{"formula": "rutile MoO2", "sg": "P42/mnm", "xc": "AM05", "near-Fermi-level density of states (DOS, window half-width ≈ 0.2 eV) [states/eV per atom]": 0.554, "spin polarization ratio near the Fermi energy [%]": 35.46, "largest atomic spin magnetic moment [μB]": 1.676}
{"formula": "orthorhombic ordered Ta0.5Nb0.5Mo", "sg": "Pmmm", "xc": "SOGGA", "near-Fermi-level density of states (DOS, window half-width ≈ 0.2 eV) [states/eV per atom]": 0.644, "Fermi velocity averaged over the Fermi surface [10⁵ m/s]": 7.035}
{"formula": "rhombohedral La4Zn2Mg", "sg": "R-3m", "case": "same cell size and shape as La4Zn2Al", "xc": "SG4", "near-Fermi-level density of states (DOS, window half-width ≈ 0.2 eV) [states/eV per atom]": 1.142}
{"formula": "HfAu4", "sg": "I4/mmm", "xc": "PBEsol", "near-Fermi-level density of states (DOS, window half-width ≈ 0.2 eV) [states/eV per atom]": 0.387}
{"formula": "orthorhombic ScFeC2", "sg": "Amm2", "xc": "PBEsol", "near-Fermi-level density of states (DOS, window half-width ≈ 0.2 eV) [states/eV per atom]": 0.552, "Fermi velocity averaged over the Fermi surface [10⁵ m/s]": 2.276, "spin polarization ratio near the Fermi energy [%]": -26.35, "largest atomic spin magnetic moment [μB]": 0.826, "magneto-crystalline anisotropy energy per atom (positive values indicate an easy axis) [meV atom⁻¹]": 0.005, "magneto-crystalline anisotropy energy (MAE) per volume (positive values favour an easy axis) [MJ/m³]": 0.075}
{"formula": "MoRh6Ga", "sg": "P4/mmm", "case": "+2.4% uniaxial strain along [100]", "xc": "r2SCAN", "near-Fermi-level density of states (DOS, window half-width ≈ 0.2 eV) [states/eV per atom]": 0.629, "uniaxial stress σ (positive in tension) [GPa]": 7.962}
{"formula": "MnFeSe2", "sg": "P-4m2", "case": "+3% uniaxial strain along [001]", "xc": "TM", "near-Fermi-level density of states (DOS, window half-width ≈ 0.2 eV) [states/eV per atom]": 0.490, "Fermi velocity averaged over the Fermi surface [10⁵ m/s]": 3.432, "spin polarization ratio near the Fermi energy [%]": 38.15, "largest atomic spin magnetic moment [μB]": 2.163}
{"formula": "tetragonal Th2CrSnN2As2", "sg": "P-4m2", "xc": "HSE06", "near-Fermi-level density of states (DOS, window half-width ≈ 0.2 eV) [states/eV per atom]": 0.225, "spin polarization ratio near the Fermi energy [%]": -73.92, "largest atomic spin magnetic moment [μB]": 3.928}
{"formula": "NiAs-type ScTe", "case": "+0.75% [1-100]/[11-20] shear strain", "xc": "PBEsol", "near-Fermi-level density of states (DOS, window half-width ≈ 0.2 eV) [states/eV per atom]": 0.791, "total energy per atom referenced to zero strain [meV atom⁻¹]": 0.149, "τ [GPa]": 0.238}
{"formula": "YGe", "sg": "P63/mmc", "case": "started as wurtzite", "xc": "HSE06", "near-Fermi-level density of states (DOS, window half-width ≈ 0.2 eV) [states/eV per atom]": 1.113, "Fermi velocity averaged over the Fermi surface [10⁵ m/s]": 3.091}
{"formula": "monoclinic Fe2Pt2PdNi2", "sg": "C2/m", "case": "under uniaxial strain of -0.5% in the [001] direction", "xc": "PBEsol", "near-Fermi-level density of states (DOS, window half-width ≈ 0.2 eV) [states/eV per atom]": 0.912, "spin polarization ratio near the Fermi energy [%]": -49.39, "largest atomic spin magnetic moment [μB]": 2.848, "total energy per atom referenced to zero strain [meV atom⁻¹]": 0.202, "uniaxial stress σ (positive in tension) [GPa]": -0.929}
{"formula": "tetragonal Ca2Au4GaGe3", "sg": "P-4m2", "xc": "PBEsol", "near-Fermi-level density of states (DOS, window half-width ≈ 0.2 eV) [states/eV per atom]": 0.404}
{"formula": "monoclinic Y2CoReCSi2", "sg": "Cm", "xc": "PBEsol", "near-Fermi-level density of states (DOS, window half-width ≈ 0.2 eV) [states/eV per atom]": 0.423}
{"formula": "SnCdS2", "sg": "P-3m1", "case": "on the lattice of SnHgS2", "xc": "PBEsol", "near-Fermi-level density of states (DOS, window half-width ≈ 0.2 eV) [states/eV per atom]": 0.197, "Fermi velocity averaged over the Fermi surface [10⁵ m/s]": 4.216, "shear modulus (VRH average) [GPa]": 7.11, "Hill-averaged Young's modulus [GPa]": 18.99, "C11 [GPa]": 74.73, "C12 [GPa]": 26.93}
{"formula": "trigonal Ir2Ni", "sg": "P-3m1", "case": "+1.5% equibiaxial strain in (11-20)", "xc": "WC", "near-Fermi-level density of states (DOS, window half-width ≈ 0.2 eV) [states/eV per atom]": 1.370, "Fermi velocity averaged over the Fermi surface [10⁵ m/s]": 3.754}
{"formula": "Ag2In2GaSn3", "sg": "C222", "xc": "v2-sregTM", "remark": "doubtful", "near-Fermi-level density of states (DOS, window half-width ≈ 0.2 eV) [states/eV per atom]": 0.347}
{"formula": "orthorhombic IrCo5Ag2", "sg": "Amm2", "xc": "r2SCAN", "near-Fermi-level density of states (DOS, window half-width ≈ 0.2 eV) [states/eV per atom]": 0.694, "spin polarization ratio near the Fermi energy [%]": -63.90, "largest atomic spin magnetic moment [μB]": 2.105}
{"formula": "rhombohedral In2Ni3As", "sg": "R-3m", "case": "same cell size and shape as Mg2Ni3As", "xc": "LDA", "near-Fermi-level density of states (DOS, window half-width ≈ 0.2 eV) [states/eV per atom]": 0.488}
{"formula": "trigonal Mn2FeCoNi2", "sg": "P3m1", "xc": "PBEsol", "near-Fermi-level density of states (DOS, window half-width ≈ 0.2 eV) [states/eV per atom]": 1.454, "spin polarization ratio near the Fermi energy [%]": -23.46, "largest atomic spin magnetic moment [μB]": 3.096}
{"formula": "La2Au3Al4Ge", "sg": "P-4m2", "case": "-2% uniaxial strain along [100]", "xc": "PBEsol", "near-Fermi-level density of states (DOS, window half-width ≈ 0.2 eV) [states/eV per atom]": 0.381, "total energy per atom referenced to zero strain [meV atom⁻¹]": 2.342, "uniaxial stress σ (positive in tension) [GPa]": -1.983}
{"formula": "HfPd4Al3", "sg": "R-3m", "xc": "PBEsol", "near-Fermi-level density of states (DOS, window half-width ≈ 0.2 eV) [states/eV per atom]": 0.471}
{"formula": "hexagonal SnS", "sg": "P63/mmc", "xc": "PBEsol", "near-Fermi-level density of states (DOS, window half-width ≈ 0.2 eV) [states/eV per atom]": 0.190, "Fermi velocity averaged over the Fermi surface [10⁵ m/s]": 6.419}
{"formula": "orthorhombic CoNi3Al4", "sg": "Pmmm", "case": "+2% biaxial strain in (100), no Poisson relaxation", "xc": "LAK", "near-Fermi-level density of states (DOS, window half-width ≈ 0.2 eV) [states/eV per atom]": 0.452}
{"formula": "C40 NbSi2", "measured": "shear modulus 153.2 GPa (single crystal, resonant ultrasound spectroscopy), Young's modulus 362.8 GPa (single crystal, resonant ultrasound spectroscopy), Poisson's ratio 0.18 (single crystal, isotropic average of resonant ultrasound elastic constants)", "xc": "r2SCAN", "near-Fermi-level density of states (DOS, window half-width ≈ 0.2 eV) [states/eV per atom]": 0.352, "shear modulus (VRH average) [GPa]": 152.0, "Hill-averaged Young's modulus [GPa]": 357.5, "relative energy E_rel (reference: P6422 structure) [meV atom⁻¹]": 0.00, "Poisson's ratio (Voigt–Reuss–Hill average)": 0.176, "polycrystalline longitudinal sound velocity [km s⁻¹]": 8.259}
{"formula": "hexagonal UGa2", "sg": "P6/mmm", "measured": "ordered moment 3 μB (for U, neutron diffraction)", "xc": "LDA", "remark": "doubtful: the cell's symmetry or starting geometry may have kept it from a lower structure", "near-Fermi-level density of states (DOS, window half-width ≈ 0.2 eV) [states/eV per atom]": 1.626, "Fermi velocity averaged over the Fermi surface [10⁵ m/s]": 2.135, "spin polarization ratio near the Fermi energy [%]": 10.04, "largest atomic spin magnetic moment [μB]": 1.367}
{"formula": "Sc4Zr2Al2SiC", "sg": "I4/mmm", "case": "-3.6% uniaxial strain along [100]", "xc": "PBEsol", "near-Fermi-level density of states (DOS, window half-width ≈ 0.2 eV) [states/eV per atom]": 0.473, "total energy per atom referenced to zero strain [meV atom⁻¹]": 10.33, "uniaxial stress σ (positive in tension) [GPa]": -4.525}
{"formula": "tetragonal LaGd2SnO", "sg": "P4/mmm", "xc": "WC", "remark": "not the ground state", "near-Fermi-level density of states (DOS, window half-width ≈ 0.2 eV) [states/eV per atom]": 1.245, "spin polarization ratio near the Fermi energy [%]": -25.98, "largest atomic spin magnetic moment [μB]": 6.932}
{"formula": "HfBi", "sg": "P63/mmc", "xc": "WC", "near-Fermi-level density of states (DOS, window half-width ≈ 0.2 eV) [states/eV per atom]": 0.527}
{"formula": "rhombohedral Pb3Zn2Te5", "sg": "R-3m", "xc": "HSE06", "near-Fermi-level density of states (DOS, window half-width ≈ 0.2 eV) [states/eV per atom]": 0.048}
{"formula": "tetragonal Cd4SSe2Te", "sg": "P4/mmm", "case": "under 4.5 GPa", "xc": "r2SCAN", "near-Fermi-level density of states (DOS, window half-width ≈ 0.2 eV) [states/eV per atom]": 0.090}
{"formula": "rhombohedral Ir2CuAl4", "sg": "R-3m", "xc": "r2SCAN", "near-Fermi-level density of states (DOS, window half-width ≈ 0.2 eV) [states/eV per atom]": 0.236}
{"formula": "tetragonal MnCo2Ga3", "sg": "P4/mmm", "case": "under 12 GPa", "xc": "WC", "near-Fermi-level density of states (DOS, window half-width ≈ 0.2 eV) [states/eV per atom]": 0.444, "spin polarization ratio near the Fermi energy [%]": -3.50, "largest atomic spin magnetic moment [μB]": 2.050, "magneto-crystalline anisotropy energy per atom (positive values indicate an easy axis) [meV atom⁻¹]": 0.080, "magneto-crystalline anisotropy energy (MAE) per volume (positive values favour an easy axis) [MJ/m³]": 1.124, "local orbital moment on the most magnetic species [μB]": 0.042}